Simulation summary

Q: What does PBEsol give for In2Ga3P5 [No. 160] (at 2 GPa)?
A: The volume change is -2.469 %.

Experiment gives LaAlO3 (Pm-3m) a volume of 11.11 Å³/atom (diffraction).
Q: What does PBE+D3 give for cubic LaAlO3 [Pm-3m]?
A: The cell volume per atom is 10.9 Å³ per atom.

Task: estimate the PBEsol result for LaScTaNbO8 [No. 3].
Answer: cell volume per atom 12.6 Å³ per atom

Q: What does MACE-MPA-0 (machine-learned potential) give for Sn2CdZnO4 [No. 123]?
A: The VRH shear modulus G is 18.86 GPa, the isotropic Young's modulus in the Voigt–Reuss–Hill (VRH) scheme is 53.30 GPa, the elastic stiffness constant C11 is 133.2 GPa, the elastic stiffness constant C12 is 83.97 GPa, the elastic stiffness constant C13 is 89.07 GPa and the elastic stiffness constant C33 is 133.5 GPa.

Task: estimate the LDA result for MgZn2Se3 [No. 156].
Answer: m_e* 0.11 m0

Task: estimate the PBEsol result for copper (Cu) [No. 139].
Answer: electronic density of states near the Fermi level (within about 0.2 eV) 0.310 states/eV per atom and mean magnitude of the group velocity on the Fermi surface 10.81 10⁵ m/s

Q: What does rev-vdW-DF2 give for Hg3Zn3Ga2 [No. 38] (remark: doubtful)?
A: The electronic density of states near the Fermi level (within about 0.2 eV) is 0.367 states/eV per atom.

Experiment gives unstrained FeGa3 (tP16, P42/mnm) a = 6.263, c = 6.556 Å.
Q: What does PBE give for FeGa3 [P42/mnm] (-1.5% biaxial strain in the (001) plane)?
A: The lattice parameter a is 6.173 angstrom, the c-axis length is 6.664 angstrom, the mass density is 6.932 g/cm³, the mean distance to the closest neighbouring atom is 2.363 angstrom, the smallest first-neighbour distance of gallium is 2.331 angstrom and the first-shell Ga bond distance (max.) is 2.495 angstrom.

Task: estimate the LDA result for CdSnS3 [R32] (+4.5% shear strain between [0001] and [11-20]) (remark: doubtful: the k-mesh, or the interpolation on it, may be too coarse).
Answer: electronic density of states near the Fermi level (within about 0.2 eV) 0.023 states/eV per atom

Experiment gives unstrained ZnS (zincblende, F-43m) a density of 4.08 g/cm³ (theoretical (fully dense)).
Q: What does PBE give for cubic zinc(II) sulfide (+2.4% biaxial strain in the (001) plane)?
A: The mass density is 3.934 g/cm³, the mean distance to the closest neighbouring atom is 2.374 angstrom, the smallest first-neighbour distance of zinc is 2.374 angstrom, the first-shell Zn bond distance (max.) is 2.374 angstrom and the ε_⊥ (normal to the (001) plane) is -2.816 %.

Task: estimate the PBEsol+D3(BJ) result for CuAlSSe [R3m].
Answer: compression modulus 78 GPa

Q: What does GW (G0W0 from PBE) give for tetragonal lead titanium oxide [No. 99] (+1.6% biaxial strain in the (001) plane)?
A: The calculated smallest valence-to-conduction band gap at the same k-point is 3.409 eV.

Q: What does LDA give for Al4P3As [I-42m]?
A: The hole effective mass m_h* harmonically averaged over directions is 0.307 m0, the VRH shear modulus G is 47.64 GPa, the isotropic Young's modulus in the Voigt–Reuss–Hill (VRH) scheme is 120.4 GPa, the elastic stiffness constant C11 is 128.2 GPa and the elastic stiffness constant C12 is 63.38 GPa.

Q: What does PBEsol give for AgInV2O6 [No. 123] (at 4 GPa)?
A: The electronic density of states near the Fermi level (within about 0.2 eV) is 0.390 states/eV per atom and the spin polarisation in the vicinity of the Fermi level is -5.11 %.

Q: What does LDA give for a free-standing 2D crystal of cadmium(II) fluoride (CdF2) (+1% biaxial strain in its plane)?
A: The calculated E_gap is 3.74 eV.

Task: estimate the rSCAN result for Li6AsO5Cl [No. 216] (+1.5% biaxial strain in the (001) plane).
Answer: E(ε) − E(0) 1.590 meV atom⁻¹ and ⟨σ_∥⟩ (tension positive) 1.497 GPa